SrCoAsO6 (P312); PBEsol+U; magnetization M: 0.22 μ_B/atom
Cs2InCrI5Cl (I4mm); PBEsol (remark: not the ground state); magnetization M: 0.30 μ_B/atom
GeTiTe3 (R-3); LDA; magnetization M: 0.00 μ_B/atom
Li6LaCeBi4 (C2/m); HSE06; magnetization M: 0.08 μ_B/atom
CoPt3Ni3, (010) surface slab, about 7 Å thick (on the ordered crystal's own axes); HSEsol; magnetization M: 0.85 μ_B/atom
FeSb2 (iron diantimonide) (Pnnm), (010) facet, 9.7 Å film; PBEsol; magnetization M: 0.42 μ_B/atom
VIrAl2 (Fm-3m), (110) facet, 6.4 Å film; LDA; magnetization M: 0.56 μ_B/atom
MoRu4Co (P-6m2); HSE06; magnetization M: 0.39 μ_B/atom
Ti3Ru (Fm-3m); PBEsol; magnetization M: 0.27 μ_B/atom
Sr2MnTeO6 (I4/m); optPBE-vdW (remark: not the ground state); magnetization M: 0.50 μ_B/atom
UCoAs2 (P4/nmm); LDA+SOC (remark: doubtful); magnetization M: 0.04 μ_B/atom; vs lab value: saturation moment per atom 0.45 μB
MgNbCo2 (P4/mmm); mBEEF; magnetization M: 0.40 μ_B/atom
Nb7Mn6 (R-3m), (10-11) facet, 12.6 Å film; r²SCAN (remark: doubtful: two programs disagree under PBEsol); magnetization M: 1.01 μ_B/atom
W7Cr6 (R-3m), (10-11) facet, 4.1 Å film; PBEsol; magnetization M: 0.27 μ_B/atom
PtCoGe (P3m1), (11-20) facet, 8.1 Å film; LDA; magnetization M: 0.37 μ_B/atom
TmSeO3Cl (Pnma), (010) facet, 6.9 Å film; TM; magnetization M: 0.33 μ_B/atom
PtNiO2 (R-3m), (11-20) facet, 7.1 Å film; HSE06 (remark: not the ground state); magnetization M: 0.25 μ_B/atom
Fe7Pt6 (R-3m), (10-11) surface, 8.1 Å film; r²SCAN; magnetization M: 1.78 μ_B/atom
VSnS4 (P2/c); HISS; magnetization M: 0.17 μ_B/atom
α-PbCl2-type manganese(II) fluoride, (001) facet, 3.4 Å film; r²SCAN (remark: not the ground state); magnetization M: 1.67 μ_B/atom
HfTiV2O8, (100) surface slab, about 10 Å thick (on the ordered crystal's own axes); PBEsol; magnetization M: 0.17 μ_B/atom
Ce2Pd2In (P4/mbm), (100) facet, 3.8 Å film; PBEsol (remark: doubtful); magnetization M: 0.50 μ_B/atom
HfNbMn2 (Fm-3m); r²SCAN; magnetization M: 0.13 μ_B/atom
TlCdCrCl6 (P312), (11-20) facet, 13.0 Å film; HSE06; magnetization M: 0.33 μ_B/atom
Co3Al2Si (P4/mmm), (110) facet, 7.9 Å film; HSE06; magnetization M: 0.49 μ_B/atom
CoOsF6 (R-3), (11-20) facet, 13.0 Å film; r2SCAN+rVV10; magnetization M: 0.72 μ_B/atom
FePdNi4 (C2/m), (100) facet, 15.1 Å film; r²SCAN; magnetization M: 1.08 μ_B/atom
TiCoNiGa (F-43m), (110) surface, 4.1 Å film; r²SCAN; magnetization M: 0.03 μ_B/atom
RuIr3Co2 (P-1); PBEsol+SOC (remark: not the ground state); magnetization M: 0.36 μ_B/atom
Co3Ni3GeSi5 (Pmm2); LDA; magnetization M: 0.08 μ_B/atom
Fe6Co, (11-20) surface slab, about 10 Å thick ({321} on the underlying cubic axes), with Ru for the outermost Fe; HSE06; magnetization M: 2.51 μ_B/atom
PtNi2 (C2/m); EV93; magnetization M: 0.59 μ_B/atom